First-principles data

When GdLuSiO5 (P21/c) is calculated with r2SCAN+U ΔSCF, scaled to measurement, the energy of the first 4f→5d absorption band of Ce³⁺ is 3.44 eV and the 5d-to-4f radiative transition energy of trivalent cerium is 2.74 eV. We ran r2SCAN+U ΔSCF, scaled to measurement on La12OCl34 (Pm) (site: La5) and found that its energy of the first 4f→5d absorption band of Ce³⁺ is 3.52 eV and its 5d-to-4f radiative transition energy of trivalent cerium is 3.40 eV. When O5SiSr3 (P4/ncc) (site: Sr1) is calculated with PBEsol ΔSCF, scaled to measurement, the energy of the first 4f→5d absorption band of Ce³⁺ is 2.97 eV and the 5d-to-4f radiative transition energy of trivalent cerium is 2.68 eV. When NaAcN2H2 (Cm) is calculated with PBEsol ΔSCF, scaled to measurement, the energy of the first 4f→5d absorption band of Ce³⁺ is 2.55 eV. We ran r2SCAN+U ΔSCF, scaled to measurement on FLa2LuMgO9Si2 (P1) and found that its energy of the first 4f→5d absorption band of Ce³⁺ is 3.53 eV and its 5d-to-4f radiative transition energy of trivalent cerium is 3.30 eV. We ran r2SCAN+U ΔSCF, scaled to measurement on ordered Sr0.25Ca0.75Lu2O4 (Pmn2_1) (site: Ca1) and found that its energy of the first 4f→5d absorption band of Ce³⁺ is 2.93 eV and its 5d-to-4f radiative transition energy of trivalent cerium is 2.63 eV. When AlLaO5Sr2 (Ima2) is calculated with r2SCAN+U ΔSCF, scaled to measurement, the energy of the first 4f→5d absorption band of Ce³⁺ is 2.83 eV and the 5d-to-4f radiative transition energy of trivalent cerium is 2.39 eV. We ran r2SCAN+U ΔSCF, scaled to measurement on Li2SrSiO4 (P3121) and found that its energy of the first 4f→5d absorption band of Ce³⁺ is 3.30 eV and its 5d-to-4f radiative transition energy of trivalent cerium is 3.01 eV.